{"formula": "Sn3Zn3Sb4P2", "sg": "#8", "xc": "r2SCAN", "DOS within ~0.4 eV of EF [states/eV per atom]": 0.101, "energy relative to the composition-weighted average of ZnSnP2 and ZnSnSb2 in their R3m forms [meV atom⁻¹]": 27.12}
{"formula": "TiAl", "sg": "Fd-3m", "xc": "PBEsol", "remark": "without LO-TO splitting", "ω_max(Γ) [1/cm]": 298}
{"formula": "Co3YB2", "sg": "#191", "case": "at 15 gigapascals", "xc": "HSE06", "remark": "without LO-TO splitting", "ω_max(Γ) [1/cm]": 660}
{"formula": "Zn2PbSrO2S2", "sg": "#156", "xc": "r2SCAN+rVV10", "wavenumber of the lowest-lying optical phonon at the Brillouin zone centre (negative if imaginary) [1/cm]": 44.32}
{"formula": "BaCu4P2", "sg": "R-3m", "xc": "r2SCAN", "a [Å]": 4.059, "lattice parameter c [Å]": 24.44, "ρ [g cm⁻³]": 6.478, "average nearest-neighbour interatomic distance [Å]": 2.475}
{"formula": "GaRhRuHf", "sg": "#216", "xc": "HISS", "remark": "without LO-TO splitting", "ω_max(Γ) [1/cm]": 234}
{"formula": "ferroelectric orthorhombic hafnia", "xc": "PET-OMAD-S (machine-learned potential)", "κl,avg (300 K) [W/(m K)]": 10.77, "direction-averaged lattice contribution to the thermal conductivity at 300 K with every element isotopically pure [W/(m K)]": 10.80, "experimental value": "HfO2 (monoclinic, P21/c): thermal conductivity = 1.14 W/(m K)"}
{"formula": "CsCdClBr2", "sg": "P21/m", "xc": "r2SCAN+D3(BJ)-ATM", "average electron effective mass [m₀]": 0.42}
{"formula": "Sc2SbTe", "sg": "#187", "xc": "LDA", "DOS within ~0.2 eV of EF [states/eV per atom]": 0.490, "mean Fermi speed [10⁵ m/s]": 4.356}
{"formula": "Ni2Mo", "sg": "#191", "xc": "AM05", "average volume per atom [Å³ per atom]": 12}
{"formula": "Ga2ZnMgBa", "sg": "#22", "xc": "HISS", "average volume per atom [Å³ per atom]": 24}
{"formula": "NbCsTeO6", "sg": "#149", "xc": "DD-PBE0", "calculated smallest direct gap [eV]": 4.830}
{"formula": "CaZrN2", "sg": "R-3m", "case": "at 4.5 GPa", "xc": "HLE16", "calculated smallest direct gap [eV]": 1.563}
{"formula": "BiSc2S4", "sg": "#12", "xc": "HSE06", "average volume per atom [Å³ per atom]": 24}
{"formula": "BaSiS3", "sg": "#12", "xc": "SevenNet-0+D3(BJ) (machine-learned potential)", "enthalpy of formation [eV per atom]": -1.5}
{"formula": "copper cadmium germanium selenide", "sg": "#82", "case": "constrained to the Cu2ZnGeSe4 lattice", "xc": "SevenNet-l3i5 (machine-learned potential)", "remark": "without LO-TO splitting", "ω_max(Γ) [1/cm]": 252, "experimental value": "unstrained Cu2CdGeSe4 (Pmn21): highest zone-centre phonon = 277 cm⁻¹ (powder, 295 K, micro-Raman)"}
{"formula": "zirconium dioxide", "sg": "#62", "xc": "r2SCAN", "wavenumber of the lowest-lying optical phonon at the Brillouin zone centre (negative if imaginary) [1/cm]": 60.65, "κl,avg (300 K) [W/(m K)]": 12.53, "direction-averaged lattice contribution to the thermal conductivity at 300 K with every element isotopically pure [W/(m K)]": 12.68, "experimental value": "ZrO2 (phase not stated): thermal conductivity = 0.0195 W/(cm K) (ceramic, 298 K)"}
{"formula": "CSi5", "sg": "#156", "xc": "PBEsol", "Debye temperature (elastic) [K]": 615.6}
{"formula": "ZrYF6", "sg": "#225", "case": "under uniaxial strain of +1% in the [110] direction", "xc": "r2SCAN", "average volume per atom [Å³ per atom]": 20}
{"formula": "CaAg", "sg": "Cmcm", "xc": "SevenNet-l3i5 (machine-learned potential)", "remark": "without LO-TO splitting", "ω_max(Γ) [1/cm]": 169}
{"formula": "In6PAs4Sb", "sg": "P3m1", "xc": "r2SCAN", "a [Å]": 4.336, "lattice parameter c [Å]": 21.46, "ρ [g cm⁻³]": 5.424, "average nearest-neighbour interatomic distance [Å]": 2.644}
{"formula": "Lu2TeH4", "sg": "#166", "xc": "HSE06", "average electron effective mass [m₀]": 0.57}
{"formula": "LuAt3", "sg": "#63", "xc": "r2SCAN+D3(BJ)", "ρ [g cm⁻³]": 7.923, "average nearest-neighbour interatomic distance [Å]": 3.098, "a [Å]": 4.023, "unit-cell parameter b [Å]": 14.25, "lattice parameter c [Å]": 11.78, "mean distance d_avg of the 8 nearest atoms from the Lu site [Å]": 3.330}
{"formula": "GaIr7", "sg": "#225", "xc": "r2SCAN", "remark": "without LO-TO splitting", "ω_max(Γ) [1/cm]": 215}